Computed values

Q: What does PBEsol give for Mg3CdTe4 (P-43m)?
A: The static permittivity is 8.7.

Experimentally, unstrained Li2O (Fm-3m) has a static permittivity of 8.1 (single crystal, 298 K).
Q: What does PBEsol give for Li2O (P42/mnm) (-1.2% biaxial strain in the (110) plane)?
A: The static permittivity is 7.4.

Task: estimate the PBEsol result for RbAuTeSe2 (C2/c) (remark: doubtful).
Answer: static permittivity 15.5

Experimentally, unstrained Ba2LaSbO6 (R-3) has a static permittivity of 15.8 (polycrystal, resonant modes of a filled microwave cavity).
Task: estimate the r2SCAN result for Ba₂LaSbO₆ (Fm3̄m) (fixed Ba₂YSbO₆ cell).
Answer: static permittivity 23.6

Task: estimate the PBEsol result for NaAg₃ZrSe₄ (P4̄3m) ((111)-plane biaxial strain: +1%).
Answer: static permittivity 7.5

Task: estimate the PBEsol result for Rb₂PdOSe (Imm2) (remark: doubtful: differences from other cells or methods may come from unequal k-meshes, smearings or other settings).
Answer: static permittivity 9.9

Task: estimate the PBEsol result for BeMgZn₂S₄ (P4̄2m) ((100) in-plane biaxial strain of -1.5%, no out-of-plane cell relaxation).
Answer: static permittivity 8.0

Q: What does PBEsol give for Mg₂Zn₂SeS₃ (C2)?
A: The static permittivity is 8.0.